First-principles data

compound & space group & case & method & remark & result & measured \\
\hline
trigonal Se & P3121 & -1% biaxial strain in the (0001) plane & r²SCAN+D3(BJ) & doubtful: two programs disagree under rev-vdW-DF2 & theoretical smallest direct gap 1.178 eV & unstrained Se (P3221): smallest direct gap = 1.95 eV (at an unstated temperature) \\
TlCu2InCl6 & R-3, no. 148 & at a pressure of 1 GPa & HSE & - & theoretical smallest direct gap 3.078 eV & - \\
Si5Sn & P3m1 & - & BLYP & - & theoretical smallest direct gap 0.515 eV & - \\
Sr3Sc2O5S & P4/mmm, no. 123 & (001) plane strained biaxially by +0.75% & AM05 & - & theoretical smallest direct gap 3.426 eV & - \\
Ca3TaN3 & Cmcm, no. 63 & - & TASK & - & theoretical smallest direct gap 1.347 eV & - \\
In5GaAs6 & P31m & - & r²SCANh & - & theoretical smallest direct gap 0.582 eV & - \\
LuScN2 & P3m1 & - & HSE & - & theoretical smallest direct gap 1.720 eV & - \\
NaLiSrBr4 & Cm, no. 8 & at a pressure of 3 GPa & WC & - & theoretical smallest direct gap 4.273 eV & - \\
SrAg2S2 & P-3m1 & - & DD-r²SCANH & - & theoretical smallest direct gap 2.241 eV & - \\
Ge3Si7 & R3m & - & HSE & - & theoretical smallest direct gap 1.847 eV & - \\
SbGaF6 & R-3, no. 148 & in the SbAlF6 lattice & M06 & - & theoretical smallest direct gap 6.269 eV & - \\
zinc-blende InN & - & -1% [110] uniaxial strain & HSE & - & theoretical smallest direct gap 0.461 eV & unstrained InN (zincblende, F-43m): band gap = 0.61 eV (direct) \\
Mg2Ga2S2Se3 & P-3m1, no. 164 & - & r²SCAN+D3(BJ)-ATM & - & theoretical smallest direct gap 1.206 eV & - \\
Pb7SSe5Te & R3m, no. 160 & - & HSE & - & theoretical smallest direct gap 0.708 eV & - \\
HfO2 & P42/nmc, no. 137 & under biaxial strain of +2.4% in the (100) plane, other dimensions fixed & HISS & - & theoretical smallest direct gap 7.165 eV; energy relative to the unstrained cell 16.32 meV/atom; mean in-plane stress, positive in tension 9.213 GPa & unstrained HfO2 (phase not stated): smallest direct gap = 5.9 eV \\
AgZnAlTe3 & Cm & - & r²SCAN & - & theoretical smallest direct gap 1.166 eV & - \\
CdZn3Te4 & Pm & - & GGA-PBEsol & - & theoretical smallest direct gap 0.964 eV & - \\
KTaO3 & Cmmm & - & HSE & - & theoretical smallest direct gap 4.226 eV & KTaO3 (Pm-3m): smallest direct gap = 4.15 eV (295 K, spectroscopic ellipsometry) \\
Na2TlInBr4 & P2/m, no. 10 & - & HISS+SOC & - & theoretical smallest direct gap 3.554 eV & - \\
ZnAlAsTe & R3m, no. 160 & - & HSE & - & theoretical smallest direct gap 1.863 eV & - \\
wurtzite CdS & P63mc & -2.25% uniaxial strain along [1-100], other dimensions held & HSE & - & theoretical smallest direct gap 2.182 eV; energy relative to the unstrained cell 3.545 meV/atom; uniaxial stress, positive in tension -1.960 GPa & unstrained CdS (wurtzite, P63mc): band gap = 2.41 eV (300 K) \\
Rb4SiCN4 & C2/m, no. 12 & - & SCAN0 & - & theoretical smallest direct gap 3.173 eV & - \\
Ca4BiTe2Br & I4/mmm, no. 139 & at a pressure of 2 GPa & DFT-LDA & - & theoretical smallest direct gap 0.588 eV & - \\
Rb2SrPb2Se4 & C2/m & - & r²SCAN0 & - & theoretical smallest direct gap 2.462 eV & - \\